{"compound": "La₄Ir₃Ge", "space_group": "Pmm2", "method": "PBEsol", "volume [Å³/atom]": 23.9}
{"compound": "In₂Ga₃Al₃P₈", "space_group": "P3m1", "method": "PET-OMat-S (machine-learned potential)", "volume [Å³/atom]": 22.2}
{"compound": "Au₂AgSn", "space_group": "P4/mmm", "method": "PBEsol", "volume [Å³/atom]": 18.7}
{"compound": "Zr₄IrRh₃As₄", "space_group": "P4̄3m", "method": "PBEsol", "volume [Å³/atom]": 18.4}
{"compound": "Sc₂RuCu", "space_group": "Fm3̄m", "method": "PBEsol", "volume [Å³/atom]": 16.1}
{"compound": "C6H10N2O4", "space_group": "Ibam", "system": "at 4 GPa", "method": "HSE06+D3", "volume [Å³/atom]": 7.1, "measured": "C6H10N2O4 (Ibam) at ambient pressure: volume = 8.17 Å³/atom (293 K, diffraction)"}
{"compound": "Mo3Al4", "space_group": "I4/mmm", "method": "r2SCAN", "volume [Å³/atom]": 15.2}
{"compound": "NaIn₂Br₃", "space_group": "C2/m", "system": "C2 ordering, 50% unlike pairs", "method": "HSE06", "volume [Å³/atom]": 33.9}
{"compound": "ScNi₂Pt₂Au", "space_group": "Imm2", "system": "under biaxial strain of +0.8% in the (001) plane", "method": "HSE06", "volume [Å³/atom]": 15.0}
{"compound": "KAlHfTiO₆", "space_group": "F4̄3m", "method": "LDA", "volume [Å³/atom]": 12.1}
{"compound": "stannite Cu₂HgSnTe₄", "system": "uniaxial strain ∥ [001]: +1.2%", "method": "PET-OMat-S (machine-learned potential)", "volume [Å³/atom]": 31.2}
{"compound": "CrPt5", "space_group": "Pm", "system": "+1.2% uniaxial strain along [010]", "method": "HSE06", "volume [Å³/atom]": 15.3}
{"compound": "Pb3SnSe3Te", "space_group": "Amm2", "method": "LDA", "volume [Å³/atom]": 28.1}
{"compound": "Li2CaAsP", "space_group": "I4mm", "method": "r2SCAN", "volume [Å³/atom]": 18.0}
{"compound": "Ca₂Au₄Zn₃Ga", "space_group": "P4̄m2", "system": "uniaxial strain ∥ [110]: -1.5%", "method": "PBEsol", "volume [Å³/atom]": 19.5}
{"compound": "Sn2Cd2SeTe3", "space_group": "P3m1", "method": "rev-vdW-DF2", "volume [Å³/atom]": 37.5}
{"compound": "W3MoCu2Al10", "space_group": "P4/mmm", "system": "-0.5% biaxial strain in the (001) plane", "method": "r2SCAN", "volume [Å³/atom]": 14.4}
{"compound": "MgCd₂Zn₃Te₆", "space_group": "Cm", "method": "PET-OMat-S (machine-learned potential)", "volume [Å³/atom]": 32.6}
{"compound": "Sr₆ZnGa", "space_group": "Cmmm", "method": "BEEF-vdW", "volume [Å³/atom]": 42.4}
{"compound": "KLaAs", "space_group": "Imm2", "system": "at 4 GPa", "method": "PET-MAD-S 1.6 (machine-learned potential)", "volume [Å³/atom]": 28.1}
{"compound": "Hf₂TiPd₂Ni₂Sb₄", "space_group": "Pm", "method": "r2SCAN", "volume [Å³/atom]": 19.1}
{"compound": "Mn₅B₂", "space_group": "C2/c", "system": "uniaxial strain ∥ [010]: +1%", "method": "PBEsol", "volume [Å³/atom]": 9.1}
{"compound": "Zr₆SiSb₂", "space_group": "P6̄2m", "method": "r2SCAN+D3(BJ)+SOC", "volume [Å³/atom]": 21.4}
{"compound": "neptunium tribromide", "space_group": "P6₃/m", "method": "HISS", "volume [Å³/atom]": 30.4, "measured": "volume = 29.73 Å³/atom (diffraction)"}
{"compound": "InAlTe₂", "space_group": "Cm", "system": "uniaxial strain ∥ [100]: +1.5%", "method": "r2SCAN", "volume [Å³/atom]": 33.0}
{"compound": "LaZnGa", "space_group": "P6₃/mmc", "method": "HSE06", "volume [Å³/atom]": 23.7}
{"compound": "In6WO12", "space_group": "R-3", "system": "+1.6% biaxial strain in the (10-10) plane", "method": "r2SCAN", "volume [Å³/atom]": 12.6, "measured": "unstrained In6WO12 (R-3): volume = 12.19 Å³/atom (diffraction)"}
{"compound": "C3H6N8O", "space_group": "P21/c", "system": "at 4 GPa", "method": "rVV10", "volume [Å³/atom]": 8.2, "measured": "C3H6N8O (P21/c) at ambient pressure: volume = 9.62 Å³/atom (116 K, diffraction)"}
{"compound": "Pt₁₂CoNi₂", "space_group": "I4/m", "method": "PBEsol", "volume [Å³/atom]": 14.2}
{"compound": "AgCo₄", "space_group": "I4/m", "method": "PET-OMat-S (machine-learned potential)", "volume [Å³/atom]": 12.3}
{"compound": "Ga₃AlN₃P", "space_group": "Pm", "method": "PBEsol", "volume [Å³/atom]": 13.0}
{"compound": "GaAlSTeSe", "space_group": "P1", "system": "under biaxial strain of -1% in the (100) plane", "method": "rSCAN", "volume [Å³/atom]": 26.3}